DFT results

DFT-PBEsol run on GeSi2 (Imma), at 4 GPa finished: lowest optical phonon at the zone centre (negative if imaginary) = 91.54 cm⁻¹, mean lattice thermal conductivity at 300 K = 43.47 W/(m K), mean lattice thermal conductivity at 300 K with a single isotope of each element = 48.16 W/(m K)
r2SCAN+SOC run on monoclinic Sc4HfTiIr6 (C2/m, #12) (remark: doubtful: it includes the strain energy of another functional's geometry) finished: energy of mixing from Sc2HfIr3 and Sc2TiIr3 in the Cmmm structure = 4.925 meV/atom
DFT-PBEsol run on tetragonal ordered SnSe0.5Te0.5 (P4/nmm, #129) finished: energy of formation = -0.35 eV/atom
DFT-r2SCAN run on orthorhombic SrGaSi (Pmmm, #47) finished: volume = 23.9 Å³/atom
DFT-r2SCAN run on AgSnGaF6 (P312) finished: volume = 15.1 Å³/atom
rev-vdW-DF2 run on orthorhombic CS2 (Cmce, #64), at 6 GPa (remark: without LO-TO splitting) finished: top optical phonon = 1520 cm-1; vs observed: CS2 (Cmce) at ambient pressure: highest zone-centre phonon 1530 cm⁻¹ (ATR infrared)
DFT (LDA) run on ZrMo2S8 (P-3m1) finished: calculated band gap = 0.47 eV
DFT-HSE06 run on TiNiGe (Pnma), -2% uniaxial strain along [010] finished: calculated band gap = 0.00 eV
DFT-PBEsol run on tetragonal Co4Ni2Al3In3 (I4/mmm, #139) finished: density of states within about 0.4 eV of the Fermi level = 0.601 states/eV per atom, spin polarisation near the Fermi level = 5.40 %, shear modulus (Hill average) = 55.30 GPa, Young's modulus (Hill average) = 149.0 GPa, highest zone-centre vibration of the computed cell = 292.9 cm⁻¹, largest spin moment on one atom = 0.456 μB
SevenNet-0 (machine-learned potential) run on Ba3B2Hf3O12 (P-62m) finished: lowest optical phonon at the zone centre (negative if imaginary) = 47.75 cm⁻¹
DFT-PBEsol run on tetragonal BaRu2SiP (I4mm, #107) (remark: without LO-TO splitting) finished: top optical phonon = 393 cm-1
vdW-DF3-opt1 run on L12 Pt3In (Pm-3m, #221), +3.6% uniaxial strain along [001] finished: volume = 16.2 Å³/atom; vs observed: unstrained Pt3In (Pm-3m): volume 15.86 Å³/atom (diffraction)